rhombohedral graphite (C) (R-3m)
functional: DFT (LDA)
remark: doubtful: the pseudopotential, basis or grid may have caused an error
volume per atom: 8.4 Å3/atom
experiment: volume = 8.74 Å³/atom (diffraction)

C1 Si1 W2(11-20) surface (P-6m2), 10.4 Å slab
functional: DFT-PBE
WF: 4.48 eV

tungsten(IV) sulfide (WS2), neutral S-on-W antisite in a sheet, 36 atoms per supercell
functional: DFT-PBE
ionization potential: 5.28 eV

aluminium (Al), (0001)-oriented film, approx. thickness 7 Å, Ag instead of the outermost Al
functional: DFT-PBEsol
calculated energy gap: 0.00 eV

Ge1 O4 Sn1 (P2_1/c)
functional: vdW-DF-cx
heat of formation: -1.69 eV atom⁻¹

Bi1 Se1 Te1 Tl1 (R3m)
functional: PET-MAD-S 1.6 (machine-learned potential)
heat of formation: -0.45 eV atom⁻¹

As1 Br1 Cd2 (R3m), ultrathin sheet, 1-layer
functional: LAK
calculated energy gap: 0.22 eV

zincblende aluminium arsenide(110) surface (F-43m), 22.3 Å slab
functional: DFT-PBE
ionization potential: 5.31 eV
experiment: AlAs (F-43m): ionisation energy = 6 eV

hcp Sr (P63/mmc)
functional: DFT-r2SCAN
volume per atom: 57.0 Å3/atom
experiment: Sr (Fm-3m): volume = 56.32 Å³/atom (diffraction)

beta-trisilicon tetranitride (P6_3/m), neutral N self-interstitial, 28 atoms per supercell
functional: DFT-PBEsol
net spin magnetic moment per cell: 1 Bohr magnetons

Mo1 Si4 W1(110) surface (P4/mmm), 9.1 Å slab
functional: DFT-PBE
mean NN distance: 2.545 Å
slab thickness d between the centres of the outermost atoms: 6.956 Å
minimum nearest-neighbour distance: 2.516 Å

Mo2SSe3 (P3m1), neutral S-on-Se antisite (site 1 of 3), 24-atom cell
functional: MS2
calculated largest spacing between adjacent energy levels near the Fermi level: 0.902 eV
calculated HOMO-LUMO gap: 0.902 eV